First-principles data

## ZrSSe, 2D form
GFN1-xTB (tight binding) results
hole conductivity effective mass (directional harmonic mean): 0.484 m0

## Zn2Ga3AlO8 in R-3m, +0.75% biaxial strain in the (0001) plane
PBE results
remark: doubtful
hole conductivity effective mass (directional harmonic mean): 2.089 m0

## KO3Cl in Pnma, +4.5% shear strain between [001] and [100]
r2SCAN results
remark: doubtful
hole conductivity effective mass (directional harmonic mean): 8.973 m0

## NiPS$_{3}$ in C2/m, #12
rev-vdW-DF2 results
hole conductivity effective mass (directional harmonic mean): 0.760 m0
maximum local spin moment: 1.037 Bohr magnetons
expt.: ordered moment = 1.05 μB (monoclinic layered honeycomb, for Ni, quoted from earlier experiment)

## CsKMgSe$_{2}$ in P$\bar{4}$m2, #115, at 3 GPa
r2SCAN results
remark: doubtful
hole conductivity effective mass (directional harmonic mean): 1.296 m0

## Ga2AlN3 in Cmc21, -0.8% biaxial strain in the (001) plane
PBEsol results
hole conductivity effective mass (directional harmonic mean): 0.595 m0
strain energy E$_{s}$: 2.058 meV per atom
⟨σ$_{∥}$⟩ (tension positive): -3.621 GPa

## ScBN$_{2}$ in P3m1, #156, at 5 GPa
TASK results
hole conductivity effective mass (directional harmonic mean): 0.744 m0

## Pb$_{2}$TiSnO$_{6}$ in Pmm2, #25, +3.6% shear strain between [010] and [001]
LDA+U results
remark: doubtful
hole conductivity effective mass (directional harmonic mean): 0.670 m0

## LuNbO$_{4}$ in P$\bar{4}$m2, #115, at 12 GPa
PBEsol results
remark: doubtful
hole conductivity effective mass (directional harmonic mean): 1.228 m0

## Mn$_{2}$BiCl in P$\bar{6}$m2, #187
PBE results
remark: doubtful: the gap is so narrow that the bands may be inverted
hole conductivity effective mass (directional harmonic mean): 0.483 m0

## GaAl$_{3}$O$_{6}$ in Cm, #8, +1.6% uniaxial strain along [001]
GLLB-SC results
hole conductivity effective mass (directional harmonic mean): 3.599 m0

## PtP$_{2}$ in Pa$\bar{3}$, #205, on the lattice of PtAs2
LDA results
hole conductivity effective mass (directional harmonic mean): 0.207 m0

## As$_{2}$S$_{3}$ in P$\bar{1}$, #2, -2.25% uniaxial strain along [100]
GLLB-SC results
hole conductivity effective mass (directional harmonic mean): 1.431 m0

## SnSiO$_{4}$ in P$\bar{4}$2$_{1}$m, #113, +1.5% biaxial strain in the (001) plane
PBE results
hole conductivity effective mass (directional harmonic mean): 1.646 m0
strain energy E$_{s}$: 3.947 meV per atom
⟨σ$_{∥}$⟩ (tension positive): 4.334 GPa

## LuYSe2F2 in No. 166, ε_biax = -1.6% in the (0001) plane
r²SCAN+D3(BJ) results
hole conductivity effective mass (directional harmonic mean): 0.418 m0

## Pb$_{2}$InNbO$_{6}$ in Amm2, #38
r2SCAN results
remark: doubtful
hole conductivity effective mass (directional harmonic mean): 0.720 m0